DFT results

Q: What does rSCAN give for trigonal Sn₅C₇Si₄ [P3m1, #156]?
A: The average volume per atom is 15 Å^3/atom.

Q: What does r2SCAN+rVV10 give for 1T-TiSe₂ (-3.6% biaxial strain in (0001), no Poisson relaxation)?
A: The minimum optical phonon frequency ω_min at the Γ point (imaginary modes negative) is 146.6 1/cm.

Q: What does r2SCAN+D3(BJ) give for stishovite (SiO2) [P42/mnm] (remark: doubtful: it includes the strain energy of another functional's geometry)?
A: The energy relative to the P6222 phase is 85.83 meV/atom.

Task: estimate the optB86b-vdW result for Cd2SeTe [P-6m2].
Answer: average volume per atom 26 Å^3/atom

Task: estimate the WC result for Pt3Zn3Sb2 [Pmm2].
Answer: near-Fermi-level density of states (DOS, window half-width ≈ 0.2 eV) 0.391 states/eV per atom

Task: estimate the GGA-PBEsol result for rhombohedral MgGeN₂ [R3m, #160] (-1.6% equibiaxial strain in (0001)).
Answer: minimum optical phonon frequency ω_min at the Γ point (imaginary modes negative) 143.7 1/cm

Q: What does GGA-PBEsol give for trigonal indium aluminum nitride InAl₇N₈ [P3m1, #156]?
A: The orientationally averaged effective hole mass (harmonic average) is 0.796 m0.

Q: What does PET-OMat-S (machine-learned potential) give for rhombohedral Co₃TeO₆ [R3, #146] (remark: not the ground state)?
A: The minimum optical phonon frequency ω_min at the Γ point (imaginary modes negative) is 121.6 1/cm.

Task: estimate the PET-OMat-S (machine-learned potential) result for orthorhombic magnesium tin antimonide Mg₁₄SnSb [Amm2, #38] (-1.6% equibiaxial strain in (001)).
Answer: average volume per atom 23 Å^3/atom

Q: What does PBE+D3(BJ) give for rhombohedral lanthanum lutetium aluminum oxide LaLuAl₂O₆ [R32, #155] (+2% equibiaxial strain in (0001))?
A: The effective mass of electrons is 0.41 m0.

Q: What does MACE-MPA-0 (machine-learned potential) give for trigonal Al₃AsSb₂ [P3m1, #156]?
A: The elastic stiffness coefficient c44 is 23.40 GPa.

Task: estimate the LDA result for cubic intermetallic NbNiAl₂ [Fm3̄m, #225].
Answer: average volume per atom 14 Å^3/atom

Q: What does r²SCAN give for AlBNP [P3m1] (-2% biaxial strain in the (0001) plane)?
A: The orientationally averaged effective hole mass (harmonic average) is 0.373 m0, the strain-induced change in total energy is 14.01 meV/atom and the direction-averaged in-plane stress σip (positive for tension) is -10.04 GPa.

Task: estimate the PET-OMat-S (machine-learned potential) result for hexagonal tantalum molybdenum nitride TaMo₂N₃ [P6̄m2, #187].
Answer: minimum optical phonon frequency ω_min at the Γ point (imaginary modes negative) 119.2 1/cm

Q: What does PBE+U give for cubic BaCaZrTiO₆ [F4̄3m, #216] (remark: doubtful)?
A: The orientationally averaged effective hole mass (harmonic average) is 1.230 m0.

When unstrained AlSb (F-43m) is measured, the volume is 28.86 Å³/atom (diffraction).
Task: estimate the r²SCAN result for zinc-blende AlSb ([110] axis strained uniaxially by -1.6%).
Answer: average volume per atom 29 Å^3/atom

Q: What does PBE+D3(BJ) give for rhombohedral In₂SeS [R3m, #160]?
A: The formation energy from the elements is -0.5 eV per atom.

In experiments on MgZnO2 (alloy, P63mc), the band gap is 4.5 eV (film).
Task: estimate the HSE06@PBE result for orthorhombic magnesium zinc oxide MgZnO₂ [Pmn2₁, #31] (+2% equibiaxial strain in (001)).
Answer: computed direct band gap 3.663 eV

Task: estimate the GGA-PBE result for trigonal intermetallic Ta₂NbMoCo₈ [P3m1, #156].
Answer: average volume per atom 13 Å^3/atom

Q: What does GGA-PBE give for hexagonal indium copper gallium oxide InCuGa₂O₄ [P6̄m2, #187] (remark: without LO-TO splitting)?
A: The top zone-centre optical mode is 674 1/cm.

Task: estimate the GGA-PBEsol result for triclinic Hg₂B₂O₅ [P1̄, #2] (remark: doubtful: it relaxed to a cell whose proportions differ from the given one's by over 8%).
Answer: average volume per atom 14 Å^3/atom

Q: What does GGA-PBE give for monoclinic titanium vanadium niobium oxide TiV₂NbO₈ [C2/m, #12] (+0.5% equibiaxial strain in (010))?
A: The computed band gap is 0.0 eV.

Task: estimate the GGA-PBE result for cubic TiSiO₄ [F4̄3m, #216] (remark: doubtful).
Answer: formation energy from the elements -2.9 eV per atom

Q: What does GGA-PBE give for tetragonal ZrNb₅CN₅ [P4mm, #99] (remark: doubtful: it includes the strain energy of another functional's geometry)?
A: The formation energy from the elements is -1.0 eV per atom.